Calculated properties

| crystal | space group | system | theory | remark | result | observed |
|---|---|---|---|---|---|---|
| Al<sub>2</sub>NP (10-10) surface | R-3m, rhombohedral | film thickness 4.6 Å | r2SCAN meta-GGA | doubtful: it includes the strain energy of another functional's geometry | surface energy per unit area 0.57 J m-2 | - |
| PbSe | Cmcm | - | PBE0@PBE | - | calculated energy gap 1.71 eV | PbSe (phase not stated): band gap = 0.27 eV (300 K, direct, at L point) |
| Hf<sub>2</sub>CN | P4/mmm, tetragonal | - | r2SCAN meta-GGA | - | volume 12.0 Å3/atom | - |
| VScSr<sub>2</sub>O<sub>6</sub> (100) surface | I4/m, tetragonal | film thickness 5.5 Å | DFT-LDA | - | VBM depth below vacuum 5.64 eV | - |
| VNbO4 | Cmmm | - | DFT (PBE) | - | net spin moment 0.31 μ_B/atom | - |
| zirconium nitride fluoride (110) surface | F-43m, cubic | film thickness 3.6 Å | AM05 | - | calculated energy gap 3.48 eV | - |
| Hg<sub>2</sub>PBr | R3m, rhombohedral | point defect Vac<sub>Hg</sub><sup>0</sup> (3-fold site), 28-atom supercell | DFT (PBE) | - | mean outward NN displacement Δr around the defect -0.194 angstrom; maximum host-atom displacement 0.864 angstrom | - |
| Al<sub>3</sub>As<sub>2</sub>Sb (11-20) surface | P3m1, trigonal | film thickness 10.3 Å | SCAN | - | VBM depth below vacuum 5.24 eV | - |
| NbTa<sub>2</sub>Si<sub>6</sub> | C222, orthorhombic | - | r2SCAN meta-GGA | - | density of electronic states g(E) within roughly 0.2 eV on either side of the Fermi level 0.334 states/eV per atom | - |
| MoSeTe | - | nanosheet | DFT (PBEsol) | - | unit-cell parameter a 3.379 angstrom; nearest-neighbor distance averaged over all atoms 2.585 angstrom; vertical height h between the lowest and highest atoms 3.469 angstrom; mean interatomic distance between molybdenum and its 6 nearest neighbouring atoms 2.612 angstrom | - |
| AgHf<sub>2</sub> | I4/mmm, tetragonal | - | DFT (PBE) | doubtful: it includes the strain energy of another functional's geometry | ΔH<sub>f</sub> -0.12 eV per atom | - |
| NbS<sub>2</sub>Cl<sub>2</sub> | C2/m, monoclinic | point defect Vac<sub>Nb</sub><sup>0</sup>, 30-atom supercell | HSE06 hybrid DFT | - | calculated largest E<sub>g</sub> near the Fermi energy 1.013 eV; calculated E<sub>LUMO</sub> − E<sub>HOMO</sub> 0.055 eV; maximum spin magnetic moment on a single atom 0.205 μB | undoped NbS2Cl2 (C2/m): band gap = 1.89 eV (single crystal, 298 K, indirect, optical absorption) |
| Al<sub>3</sub>ScYN<sub>5</sub> | Cm, monoclinic | - | DFT (PBEsol) | - | mean interatomic distance between scandium and its 6 nearest neighbouring atoms 2.207 angstrom; mean interatomic distance between aluminum and its 6 nearest neighbouring atoms 2.121 angstrom | - |
| MoNbSe<sub>4</sub> | Pmma, orthorhombic | nanosheet, 2-layer | DFT-LDA | - | work function Φ 5.77 eV | - |
| AlGa7N8 | P3m1 | - | PET-MAD-S 1.6+D3(BJ) (machine-learned potential) | - | volume 11.1 Å3/atom | - |
| zinc-blende gallium nitride (110) surface | - | film thickness 11.1 Å | DFT-LDA | - | EA 4.32 eV | GaN (P63mc): electron affinity = 4.1 eV (n-type) |
| ordered GeS<sub>0.5</sub>Se<sub>0.25</sub>Te<sub>0.25</sub> | Pm, monoclinic | nanosheet, 1L | DFT-LDA | - | ΔH<sub>f</sub> -0.17 eV per atom | - |
| ordered Si<sub>0.5</sub>Ge<sub>0.5</sub> (100) surface | C2/m, monoclinic | film thickness: 11.9 Å, termination: H | PBE0@PBE | - | EA 2.90 eV | - |
| antimony arsenide (11-20) surface | R3m, rhombohedral | film thickness 10.1 Å | DFT-LDA | - | VBM depth below vacuum 4.70 eV | - |
| yttrium orthoaluminate | R-3, rhombohedral | - | MACE-MPA-0 (machine-learned potential) | - | bulk modulus 170 GPa | YAlO3 (Pnma): bulk modulus = 192 GPa |
| ordered Al<sub>0.5</sub>Ga<sub>0.5</sub>As (010) surface | Cm, monoclinic | film thickness 4.0 Å | DFT-LDA | - | calculated energy gap 1.85 eV | - |
| Hf2TiZrS8 | P2/m | - | PBE+rVV10L | doubtful | electron band mass 0.58 mₑ | - |
| rhombohedral potassium niobate | - | - | DFT-LDA | - | volume 12.4 Å3/atom | KNbO3 (P4mm): volume = 12.98 Å³/atom (diffraction) |
| ordered In<sub>0.75</sub>Ga<sub>0.25</sub>Se<sub>0.5</sub>S<sub>0.5</sub> | Pm, monoclinic | - | PBE+D3 | - | electron band mass 0.12 mₑ | - |